{"formula": "CsLuS2 (cesium lutetium sulfide)", "sg": "R-3m", "case": "(11-20) slab, 4.0-Å-thick slab", "xc": "HSE06@PBE", "theoretical lowest direct bandgap [eV]": 3.918}
{"formula": "Zr2N2ClBr", "sg": "R3m", "case": "2D slab, thickness of 3 layers", "xc": "PBE+D3(BJ)", "average nearest-neighbor distance [Å]": 2.363, "thickness between the outermost atoms [Å]": 25.32, "average interlayer distance d [Å]": 9.460}
{"formula": "In2SeS", "sg": "R3m", "case": "2D slab, thickness of 2 layers", "xc": "PBE+D3(BJ)", "remark": "doubtful", "E_vac − E_CBM [eV]": 4.9}
{"formula": "MgCdSTe", "sg": "R3m", "case": "(11-20) surface, 8.6 Å film", "xc": "HSE06", "E_vac − E_CBM [eV]": 3.6}
{"formula": "MgSnSb2 (magnesium tin antimonide)", "sg": "R3m", "case": "boron dopant on a tin site (B_Sn), 1/7 substitution", "xc": "r²SCAN", "DOS within ~0.4 eV of EF [states/eV per atom]": 0.247}
{"formula": "Mg2GeSiO6", "sg": "R3", "case": "Al substituting for Si, 1 in 4", "xc": "PBE", "total spin moment per cell [μ_B]": 0.997, "maximum local spin moment [μ_B]": 0.060}
{"formula": "TaWSe4 (tantalum tungsten selenide)", "sg": "P-6m2", "xc": "r²SCAN+rVV10", "DOS within ~0.4 eV of EF [states/eV per atom]": 0.347}
{"formula": "MgZnTe2 (magnesium zinc telluride)", "sg": "R3m", "case": "(11-20) slab, 4.4-Å-thick slab", "xc": "PBEsol+D3", "E_vac − E_CBM [eV]": 2.7}
{"formula": "vacancy-ordered double perovskite Cs2PtCl6", "case": "neutral platinum vacancy defect (Vac_Pt), 36 atoms per supercell", "xc": "PBE", "total spin moment per cell [μ_B]": 4, "maximum local spin moment [μ_B]": 0.802}
{"formula": "NbMo intermetallic", "sg": "I41/amd", "xc": "LDA", "DOS within ~0.2 eV of EF [states/eV per atom]": 0.601}
{"formula": "Ru2Ni", "sg": "P-3m1", "xc": "PBEsol", "a [Å]": 2.630, "lattice constant c [Å]": 6.296, "volumetric mass density [g/cm3]": 11.49, "average nearest-neighbor distance [Å]": 2.589, "minimum nearest-neighbour distance [Å]": 2.588}
{"formula": "(11-20)-oriented Cd4S3Te surface", "sg": "R-3m", "case": "7.8-Å-thick slab", "xc": "r²SCAN", "average nearest-neighbor distance [Å]": 2.585, "film thickness (nucleus to nucleus) [Å]": 7.293, "minimum nearest-neighbour distance [Å]": 2.514}
{"formula": "alpha-quartz SiO2", "xc": "PBE+D3(BJ)", "theoretical electronic band gap [eV]": 5.9, "expt.": "band gap 9.0 eV (quartz, approximate)"}
{"formula": "corundum-type In2O3", "sg": "R-3c", "xc": "LDA", "theoretical electronic band gap [eV]": 0.8, "expt.": "optical gap 3.08 eV (rhombohedral (corundum-type), from the matched diffraction card and hexagonal indexing, powder, UV-visible absorption)"}
{"formula": "MnP-type RhGe", "xc": "PBE", "remark": "doubtful: it includes the strain energy of another functional's geometry", "formation energy per atom [eV/atom]": -0.5, "expt.": "formation enthalpy -110 kJ/mol (by direct synthesis calorimetry)"}
{"formula": "CdHgZnS3 (cadmium mercury zinc sulfide)", "sg": "P3m1", "case": "silver dopant on a cadmium site (Ag_Cd) (site 2 of 2), 16.7% Ag doping", "xc": "PBE", "remark": "doubtful", "total spin moment per cell [μ_B]": 0.375, "maximum local spin moment [μ_B]": 0.050}